First-principles data

## tetragonal calcium scandium zirconium oxide CaSc$_2$ZrO$_6$ (space group I$\bar{4}$2m, no. 121), pressure: 5 GPa
rev-vdW-DF2 results
V/N: 11.8 Å3/atom

## orthorhombic Al$_3$AsSb$_2$ (space group Imm2, no. 44), under biaxial strain of -2% in the (001) plane
PET-MAD-S 1.6 (machine-learned potential) results
V/N: 26.6 Å3/atom

## orthorhombic TaLaN$_2$O (space group Fmmm, no. 69), uniaxial strain ε = +2% along [010]
r2SCAN results
V/N: 13.3 Å3/atom

## trigonal gallium scandium nitride GaSc$_2$N$_3$ (space group P3m1, no. 156)
PBE results
V/N: 13.6 Å3/atom

## B1 sodium chloride
PBEsol results
V/N: 22.2 Å3/atom
expt.: volume = 22.43 Å³/atom (diffraction)

## tetragonal ordered Si$_{0.5}$Ge$_{0.25}$Sn$_{0.25}$ (space group P$\bar{4}$m2, no. 115), uniaxial strain ε = -1% along [001]
MACE-MPA-0 (machine-learned potential) results
V/N: 24.5 Å3/atom

## NiF2 (space group R-3m), at 3 GPa
LDA results
V/N: 10.1 Å3/atom
expt.: NiF2 (P42/mnm) at ambient pressure: volume = 11.12 Å³/atom (diffraction)

## CuAu-ordered Al$_{0.5}$In$_{0.5}$As (space group P$\bar{4}$m2, no. 115), under biaxial strain of +2.4% in the (001) plane
PBEsol results
V/N: 25.9 Å3/atom